Computed values

Measurements on SrZn2P2 (P-3m1) find a band gap of 1.7 eV (powder, diffuse reflectance).
Task: estimate the DD-r2SCANH with spin-orbit coupling result for SrZn₂P₂ (P-3m1, No. 164).
Answer: calculated band gap 1.6 eV

Task: estimate the r²SCAN result for the (100) facet of Nb₆RhAu (Pm-3, No. 200).
Answer: surface energy 2.5 J/m2

Task: estimate the r²SCAN result for Bᵢ in Ni₄InSb (Cmcm, No. 63).
Answer: binding energy of one added B atom 0.34 eV, volume that one added B atom takes up 9.9 Å³ and change of the cell's net moment with one B atom added 0.00 μB

Q: What does HSE give for AgCuCdSiTe₄ (I-4, No. 82)?
A: The calculated least direct gap is 1.16 eV and the calculated band gap with spin-orbit coupling is 0.93 eV.

Q: What does r2SCAN+rVV10 give for Ti₂InC (P6₃/mmc, No. 194)?
A: The net moment is 0.0 μB/atom.

Task: estimate the r2SCAN+rVV10 result for the (121) facet of trinickel boride (Pnma, No. 62) (no spin).
Answer: work function 5.1 eV

Task: estimate the the study of a defect in HSE06 (in r2SCAN+rVV10's lattice) result for Hᵢ in BiCd₂AlO₆ (P2₁/c, No. 14).
Answer: formation energy of interstitial H⁺ at the valence-band top, from H2 gas, by HSE06 -1.74 eV

Q: What does r2SCAN+rVV10 give for the (010) facet of calcium magnesium oxide (Pmmn, No. 59)?
A: The ionization energy is 4.6 eV.

Task: estimate the the filling of voids (r2SCAN) result for Mg₂Si₂As₃P (C2, No. 5) (element: H).
Answer: H atoms taken up per formula unit 2

Task: estimate the GGA-PBEsol result for Y₂Cu₂Zn (Immm, No. 71).
Answer: density 6.49 g/cm³, energy above competing phases 18 meV/atom and states at Fermi level 0.96 per eV per atom

Q: What does HSE give for PtSiS (Pca2₁, No. 29)?
A: The net moment is 0.0 μB/atom.

Task: estimate the HSE result for MgGa2Te4 (I-4).
Answer: calculated band gap 2.2 eV

Task: estimate the r²SCAN result for the (112) surface of TiIr (P4/mmm).
Answer: work function 4.0 eV

In experiments on Mg2SiO4 (forsterite, Pnma), the formation enthalpy is -2178.5 kJ/mol (298 K).
Task: estimate the HSE result for Mg2SiO4 (R-3).
Answer: energy of formation -2.9 eV/atom

Task: estimate the HSE result for Sr₄Hf₃SnO₁₂ (P-1, No. 2).
Answer: calculated band gap 5.9 eV

Q: What does r²SCAN give for Ba₃Ag₂S₄ (C2/c, No. 15)?
A: The volume is 28 Å³/atom.